Simulation summary

1. Pt16BiAs (C2/m): DFT-r2SCAN density of states within about 0.4 eV of the Fermi level 0.938 states/eV per atom, shear modulus (Hill average) 43.80 GPa, Young's modulus (Hill average) 123.7 GPa, Poisson's ratio (Hill average) 0.412, longitudinal speed of sound in a polycrystal 3.835 km/s, transverse speed of sound in a polycrystal 1.486 km/s
2. Sr-Al-La compound Sr4Al5La (P4/mmm), same cell size and shape as Sr4Mg5La: DFT-PBEsol (remark: doubtful) density of states within about 0.2 eV of the Fermi level 0.680 states/eV per atom
3. Ni9ZnBi2 (P4/mmm), on the lattice of Ni9ZnSb2: SevenNet-0 (machine-learned potential) elastic constant C44 73.62 GPa, Poisson's ratio (Hill average) 0.348, longitudinal speed of sound in a polycrystal 4.966 km/s, transverse speed of sound in a polycrystal 2.400 km/s, elastic Debye temperature 347.1 K
4. Y-Hf compound Y4Hf3 (I4/mmm), (001) in-plane biaxial strain of +2%: DFT-r2SCAN (remark: doubtful: the average over energy may be far from the value at the Fermi level itself, and can even change the other way) density of states within about 0.2 eV of the Fermi level 1.584 states/eV per atom
5. cesium indium cadmium chloride CsInCdCl6 (P312): DFT-PBEsol bulk modulus 17 GPa
6. thulium oxysulfide (Tm2O2S) (P-3m1): SCAN+rVV10 largest spin moment on one atom 1.962 μB
7. C17H10N5O8S4 (P-1): DD-r²SCANH (remark: doubtful: the k-mesh, or the interpolation on it, may be too coarse) calculated smallest direct gap 1.660 eV
8. Zr3HfO8 (Pmm2): TPSS (remark: doubtful) hole mass (harmonic mean over directions) 1.597 m_e
9. Fe-Co compound FeCo8 (I4/mmm), uniaxial [100] strain of +2%: DFT-PBEsol lattice constant c 3.420 Å, density 9.206 g/cm³, mean distance to the nearest neighbour 2.429 Å, shortest distance from Co to its first shell of neighbours 2.415 Å, longest distance from Co to its first shell of neighbours 2.552 Å, mean transverse strain -0.596 %
10. NbW3S3Se5 (P3m1): HSE06+D3(BJ) density of states within about 0.4 eV of the Fermi level 0.204 states/eV per atom
11. Sb4Ta2O11 (P-1): DFT-r2SCAN (remark: doubtful: two programs disagree under PBEsol) hole mass (harmonic mean over directions) 2.416 m_e
12. V2MoIr9 (P4/mmm): SevenNet-0 (machine-learned potential) shear modulus (Hill average) 91.90 GPa, Young's modulus (Hill average) 250.7 GPa, elastic constant C11 382.3 GPa, elastic constant C12 270.0 GPa, elastic constant C13 269.9 GPa, elastic constant C33 382.0 GPa
13. hafnium zirconium tantalum selenide HfZrTaSe6 (R3): r²SCAN+D3(BJ) formation energy -1.32 eV/atom
14. Ta-Mn-Co-Zn compound Ta3Mn5Co3Zn (P3m1): SevenNet-l3i5 (machine-learned potential) formation energy -0.20 eV/atom
15. Bi6S2Te7 (C2/m): PET-MAD-S 1.6 (machine-learned potential) formation energy -0.30 eV/atom
16. Nb-Co-Cu compound NbCoCu4 (F-43m): DFT-PBEsol (remark: without LO-TO splitting) highest zone-center phonon 418 cm-1
17. rubidium lithium chromium oxide RbLi2CrO4 (I-42m), opposite spins on successive (001) layers: DFT-r2SCAN volume 13.2 Å³/atom
18. ordered Mg1.5Zn0.5SnO3 (P4mm): HSE06+D3 volume 16.3 Å³/atom
19. Mo2P (I4/mcm): DFT-HSE06 volume 13.7 Å³/atom
20. BaSbSe2F (P21/c): r²SCAN+D3(BJ) volume 27.6 Å³/atom [measured: BaSbSe2F (P-1): volume 26.88 Å³/atom (293 K, diffraction)]
21. Ti3SSe2Te3 (P3m1): rev-vdW-DF2 volume 23.8 Å³/atom
22. V-Ru-Ga compound VRuGa (P6_3/mmc): DFT-PBEsol formation energy -0.29 eV/atom
23. δ-tantalum nitride (Fm-3m): DFT-PBEsol density of states within about 0.2 eV of the Fermi level 0.412 states/eV per atom
24. potassium calcium titanium selenide K2CaTiSe4 (P1): PET-OMat-S (machine-learned potential) volume 27.9 Å³/atom
25. Mn4P2O9 (Pnma): DFT-r2SCAN volume 12.8 Å³/atom
26. UCuP2 (I4/mmm): v2-sregTM density of states within about 0.2 eV of the Fermi level 0.855 states/eV per atom, spin polarisation near the Fermi level 64.03 %, largest spin moment on one atom 1.813 μB
27. Mg-La-Pt-Ag compound Mg3La3Pt2Ag (P-62m): rVV10 density of states within about 0.2 eV of the Fermi level 0.771 states/eV per atom
28. Mg2Ge (Pnma), -0.8% biaxial strain in the (001) plane: DFT-r2SCAN longest distance from Ge to its first shell of neighbours 3.076 Å, strain normal to the (001) plane 0.337 %
29. BaGeAs2O8 (C2/m), -0.8% biaxial strain in the (001) plane: HSE12 calculated smallest direct gap 5.661 eV, median energy of the optical transitions 12.97 eV
30. magnesium cadmium hafnium oxide Mg3CdHfO6 (R3m): DFT-r2SCAN density of states within about 0.4 eV of the Fermi level 0.283 states/eV per atom
31. tin hafnium sulfide Sn2HfS6, two-dimensional crystal: DFT-r2SCAN lowest optical phonon at the zone centre (negative if imaginary) 35.13 cm⁻¹
32. chalcopyrite CuBSe2 (I-42d), (100) in-plane biaxial strain of +1%: DFT-HSE06 calculated smallest direct gap 2.487 eV, median energy of the optical transitions 6.268 eV, energy relative to the unstrained cell 2.012 meV/atom, mean in-plane stress, positive in tension 1.479 GPa